orthorhombic HfTiV4Mo2N4 (Pmn21, No. 31) (2 + 2 superlattice) was studied in r2SCAN, where its density of states within about 0.4 eV of the Fermi level equals 0.603 states/eV per atom.

Within LDA, GeSeS (P21/c) (2 + 2 superlattice) is found to have a theoretical band gap of 1.6 eV.

orthorhombic Sc3SiS2 (Immm, No. 71) was studied in revTPSS, where its density of states within about 0.4 eV of the Fermi level equals 0.320 states/eV per atom.

Within PBEsol, monoclinic Fe3Co3Pt2 (P21/m, No. 11) (2 + 2 superlattice) is found to have a magnetic moment of 1.7 μB per atom.

Within r2SCAN+rVV10, α-TiAu (remark: doubtful: it includes the strain energy of another functional's geometry) is found to have a formation energy of -0.5 eV per atom.

Within PET-OMat-S (machine-learned potential), cubic InCl (indium monochloride) (Fm-3m, No. 225) is found to have a volume of 34 Å³ per atom. As measured, InCl (P213) has a volume of 29.56 Å³/atom (diffraction).

Within r2SCAN, tetragonal MgHfZrPd (P4mm, No. 99) is found to have a formation energy of -0.4 eV per atom.

trigonal Co2Al2Ga (P-3m1, No. 164) was studied in SevenNet-l3i5 (machine-learned potential), where its formation energy equals -0.5 eV per atom.